Simulation summary

Calculations on hexagonal ordered Sn₀.₅Si₀.₅C (P6₃mc, no. 186) (sheared by +1.5% between the [11̄00] and [0001] axes) with r2SCAN meta-GGA yield a calculated band gap of 1.41 eV.
With r2SCAN meta-GGA, we obtain for cubic thallium hexachlorostannate (Tl₂SnCl₆) (Fm3̄m, no. 225) ((001) biaxial strain, ε = -2.4%) a calculated band gap of 2.78 eV.
With r2SCAN meta-GGA, we obtain for Ti4Nb2C3N3 (Pm) (+1.6% biaxial strain in the (001) plane) a calculated band gap of 0.00 eV.
Calculations on NaMo2O4 (I41/amd) with WC yield a calculated band gap of 0.00 eV.
With GFN1-xTB (tight binding), we obtain for monoclinic ordered Zr₀.₂₅Ti₀.₇₅O₂ (C2/m, no. 12) ((001) biaxial strain, ε = -1%) a calculated band gap of 1.52 eV.
With HSE06@PBE, we obtain for pyrite-type magnesium ditelluride a calculated band gap of 1.77 eV.
Calculations on orthorhombic Hg6 Se1 Te5 (Cmmm, no. 65) (keeping the Cd₆SeTe₅ lattice) with HSE06 hybrid DFT yield a calculated band gap of 0.00 eV.
With revPBE+D3, we obtain for tetragonal ordered Rb₀.₅K₀.₅Br₀.₅I₀.₅ (P4/mmm, no. 123) ((001) biaxial strain, ε = +3.6%) a calculated band gap of 4.02 eV.
Calculations on rhombohedral ordered In₀.₅Ga₀.₅AlO₃ (R3, no. 146) with HSE06@PBE yield a calculated band gap of 4.61 eV.
With GGA-PBE, we obtain for rhombohedral Co1 Ni1 Si4 (R3̄m, no. 166) (uniaxial strain ε = -2.4% along [0001]) a calculated band gap of 0.00 eV.
Calculations on Ba2TiPbO6 (P4/mmm) with revPBE yield a calculated band gap of 0.23 eV.
Calculations on orthorhombic ordered Ta₀.₁₂₅Nb₀.₈₇₅N (Fmm2, no. 42) (-3% axial strain along [001] at fixed cross-section) with GGA-PBEsol yield a calculated band gap of 0.00 eV.
Calculations on NiCu2Al (P2/m) (+1% biaxial strain in the (001) plane) with GGA-PBE yield a calculated band gap of 0.00 eV.
With HSE06@PBE, we obtain for rhombohedral ordered In₀.₅Al₁.₅O₃ (R3, no. 146) ((0001) plane strained biaxially by +2%, remaining dimensions unchanged) a calculated band gap of 5.06 eV.
With GGA-PBEsol, we obtain for a 2D slab of Bi1 Ge1 Sb1 Se4 (remark: doubtful: the gap is so narrow that the bands may be crossed or inverted) a calculated band gap of 0.05 eV.
Calculations on a 2D slab of cobalt(II) chloride (CoCl₂) (uniaxial strain of +1.5% parallel to the shortest primitive vector, no Poisson relaxation) with GGA-PBE yield a calculated band gap of 0.27 eV.
With r2SCAN meta-GGA, we obtain for monoclinic Ga1 N6 Sc2 Y3 (Cm, no. 8) (keeping the Y₃Sc₂InN₆ lattice) a calculated band gap of 0.87 eV.
Calculations on MgZnO2 (Pmn21) (at 5 GPa) with HSE06@PBE yield a calculated band gap of 3.79 eV. As measured, MgZnO2 (alloy, P63mc) has a band gap of 4.5 eV (film).
Calculations on Sr2Co5Cd5 (P-6m2) with GGA-PBE yield a calculated band gap of 0.00 eV.
With vdW-DF-C09, we obtain for trigonal C1 Ge2 Pb1 Si2 (P3m1, no. 156) a calculated band gap of 0.00 eV.
Calculations on tetragonal ordered BaZr₀.₅Ti₀.₅O₃ (P4/mmm, no. 123) with r2SCAN meta-GGA yield a calculated band gap of 2.33 eV. In experiments on BaZr0.5Ti0.5O3 (alloy, Pm-3m), the band gap is 3.3 eV (diffuse reflectance).
Calculations on hexagonal ordered GaTe₀.₅Se₀.₅ (P6̄m2, no. 187) (pressurized to 4 GPa) with rVV10 yield a calculated band gap of 0.00 eV. Experimentally, GaTe0.5Se0.5 (alloy, monoclinic, C2/m) has a band gap of 1.8 eV (nanostructure, photoluminescence).
With GGA-PBEsol, we obtain for rhombohedral La2 O6 Pb1 Sn1 (R3̄, no. 148) a calculated band gap of 2.35 eV.
With rVV10, we obtain for orthorhombic germanium(IV) sulfide (GeS₂) (Ibam, no. 72) ((001) biaxial strain, ε = +2.4%) a calculated band gap of 1.57 eV. As measured, unstrained GeS2 (phase not stated) has a band gap of 3.4 eV.